Calculated properties

| formula | symmetry | case | theory | result | expt. |
|---|---|---|---|---|---|
| CrNiAs | P-62m | under biaxial strain of -2.4% in the (0001) plane | DFT (PBE) | cell length a 6.066 Å; lattice parameter c 3.708 Å; density 7.825 g/cm3; mean nearest-neighbour distance 2.382 Å; distance from chromium to the closest atom in its first coordination shell 2.489 Å; longest Cr–neighbour distance in the first coordination sphere 2.857 Å | unstrained CrNiAs (P-62m): a = 6.102, c = 3.654 Å (diffraction) |
| TiHf₃C₃N | R3m | - | DFT (PBEsol) | cell length a 3.196 Å; lattice parameter c 31.17 Å; density 11.44 g/cm3; mean nearest-neighbour distance 2.234 Å; distance from nitrogen to the closest atom in its first coordination shell 2.238 Å; longest N–neighbour distance in the first coordination sphere 2.257 Å | - |
| NaLuMn2O6 | Pmn21 | - | PBE+U | cell length a 7.425 Å; b-axis lattice constant 5.392 Å; lattice parameter c 5.187 Å | - |
| LaIn₂Sn | P4/mmm | under biaxial strain of +1% in the (110) plane | DFT (PBE) | cell length a 4.739 Å; lattice parameter c 4.991 Å; density 7.220 g/cm3; mean nearest-neighbour distance 3.322 Å; distance from lanthanum to the closest atom in its first coordination shell 3.322 Å; longest La–neighbour distance in the first coordination sphere 3.441 Å | - |
| Zn₃S₂Se | P3m1 | under biaxial strain of +1.2% in the (11-20) plane | DFT (PBE) | cell length a 3.946 Å; lattice parameter c 9.722 Å; density 4.340 g/cm3; mean nearest-neighbour distance 2.390 Å; distance from selenium to the closest atom in its first coordination shell 2.449 Å; longest Se–neighbour distance in the first coordination sphere 2.501 Å | - |
| SrCo2Al9 | P6/mmm | - | DFT (PBE) | cell length a 7.905 Å; lattice parameter c 3.911 Å | a = 7.899, c = 3.916 Å (powder XRD) |
| SrPbCrNbO₆ | F-43m | - | DFT (PBE) | cell length a 7.965 Å; density 7.042 g/cm3; mean nearest-neighbour distance 2.153 Å; distance from lead to the closest atom in its first coordination shell 2.816 Å; longest Pb–neighbour distance in the first coordination sphere 2.816 Å | - |
| ordered In₀.₅Ga₁.₅O₃ | Cm | pressurized to 4.5 GPa | DFT (PBEsol) | cell length a 11.18 Å; b-axis lattice constant 3.069 Å; lattice parameter c 6.442 Å; density 6.545 g/cm3; mean nearest-neighbour distance 1.913 Å; distance from gallium to the closest atom in its first coordination shell 1.802 Å | - |
| ordered Ga₀.₄Al₀.₆Sb | Imm2 | under biaxial strain of -2.25% in the (100) plane | DFT (r2SCAN) | cell length a 4.425 Å; b-axis lattice constant 21.30 Å; lattice parameter c 6.020 Å; density 4.852 g/cm3; mean nearest-neighbour distance 2.626 Å; distance from gallium to the closest atom in its first coordination shell 2.616 Å | - |
| TaVS₅ | Pmm2 | pressurized to 3 GPa | DFT (LDA) | cell length a 4.528 Å; b-axis lattice constant 8.052 Å; lattice parameter c 7.410 Å; density 4.821 g/cm3; mean nearest-neighbour distance 2.261 Å; distance from vanadium to the closest atom in its first coordination shell 2.129 Å | - |
| Ti2P4Se | P-6m2 | - | DFT (PBE) | cell length a 4.263 Å; lattice parameter c 10.20 Å; density 3.089 g/cm3; mean nearest-neighbour distance 2.375 Å | - |
| MoPb₂ | P6₂22 | - | DFT (LDA) | cell length a 5.403 Å; lattice parameter c 7.482 Å; density 13.44 g/cm3; mean nearest-neighbour distance 2.929 Å | - |
| TaWSe₄ | - | nanosheet, in-plane uniaxial ε = +0.5%, ⊥ shortest lattice translation | DFT (PBE) | cell length a 3.402 Å; b-axis lattice constant 5.932 Å; mean nearest-neighbour distance 2.570 Å; thickness t measured between outermost atomic centres 3.382 Å; distance from tantalum to the closest atom in its first coordination shell 2.589 Å; longest Ta–neighbour distance in the first coordination sphere 2.616 Å | - |
| Li2CdZnF6 | R3 | - | DFT (PBEsol) | cell length a 5.228 Å; lattice parameter c 14.08 Å; density 4.569 g/cm3; mean nearest-neighbour distance 1.971 Å; distance from lithium to the closest atom in its first coordination shell 1.921 Å; longest Li–neighbour distance in the first coordination sphere 2.181 Å | - |
| ordered SnS₀.₅Te₀.₅ | P4/mmm | pressurized to 0.5 GPa | DFT (PBE) | cell length a 4.334 Å; lattice parameter c 6.169 Å; density 5.691 g/cm3; mean nearest-neighbour distance 3.064 Å; distance from sulfur to the closest atom in its first coordination shell 3.064 Å; longest S–neighbour distance in the first coordination sphere 3.085 Å | - |
| LiAuTaCl₆ | R3 | - | rev-vdW-DF2 | cell length a 6.422 Å; lattice parameter c 17.42 Å; density 4.784 g/cm3; mean nearest-neighbour distance 2.428 Å | - |
| Hf3Ti4N7 | R-3m | +0.8% biaxial strain in the (0001) plane | DFT (PBE) | cell length a 3.127 Å; lattice parameter c 52.67 Å; density 9.215 g/cm3; mean nearest-neighbour distance 2.191 Å; distance from titanium to the closest atom in its first coordination shell 2.154 Å; longest Ti–neighbour distance in the first coordination sphere 2.190 Å | - |
| CuAuSn | I4/mmm | under biaxial strain of -3% in the (110) plane | DFT (PBE) | cell length a 4.201 Å; lattice parameter c 12.57 Å; density 11.39 g/cm3; mean nearest-neighbour distance 2.684 Å; distance from copper to the closest atom in its first coordination shell 2.661 Å; longest Cu–neighbour distance in the first coordination sphere 3.077 Å | - |
| PbSbAsO₆ | P312 | under biaxial strain of -1.2% in the (0001) plane | DFT (PBEsol) | cell length a 5.089 Å; lattice parameter c 5.477 Å; density 6.756 g/cm3; mean nearest-neighbour distance 1.956 Å; distance from antimony to the closest atom in its first coordination shell 1.995 Å; longest Sb–neighbour distance in the first coordination sphere 1.995 Å | - |
| 15R-zinc monosulfide | - | [1-100] axis strained uniaxially by -0.5% | DFT (PBE) | cell length a 3.836 Å; lattice parameter c 47.26 Å; density 4.016 g/cm3; mean nearest-neighbour distance 2.354 Å; distance from sulfur to the closest atom in its first coordination shell 2.353 Å; longest S–neighbour distance in the first coordination sphere 2.362 Å | unstrained ZnS (15R, R3m): a = 3.82, c = 46.8 Å (hexagonal axes); unstrained ZnS (phase not stated): density = 4.09 g/cm³ (300 K) |
| W₂Mo₂Se₃Te₅ | P3m1 | under biaxial strain of -1.6% in the (0001) plane | rev-vdW-DF2 | cell length a 3.392 Å; lattice parameter c 27.58 Å; density 8.668 g/cm3; mean nearest-neighbour distance 2.649 Å; distance from tungsten to the closest atom in its first coordination shell 2.716 Å; longest W–neighbour distance in the first coordination sphere 2.717 Å | - |
| Tb2MnCo11P7 | Pm | - | DFT (PBE) | cell length a 9.020 Å; b-axis lattice constant 3.586 Å; lattice parameter c 9.028 Å; lattice angle β of the conventional cell 120.0 deg | - |
| ordered NiGe₀.₅Si₀.₅ | Pmn2₁ | - | DFT (PBEsol) | cell length a 3.359 Å; b-axis lattice constant 5.257 Å; lattice parameter c 5.648 Å; density 7.263 g/cm3; mean nearest-neighbour distance 2.295 Å; distance from nickel to the closest atom in its first coordination shell 2.256 Å | - |
| tetragonal SrTiO3 | I4/mcm | - | DFT (PBEsol) | cell length a 5.496 Å; lattice parameter c 7.816 Å; density 5.162 g/cm3; mean nearest-neighbour distance 2.088 Å; distance from oxygen to the closest atom in its first coordination shell 1.951 Å; longest O–neighbour distance in the first coordination sphere 1.954 Å | a = 5.511, c = 7.796 Å (diffraction); SrTiO3 (Pm-3m): density = 5.12 g/cm³ (293 K) |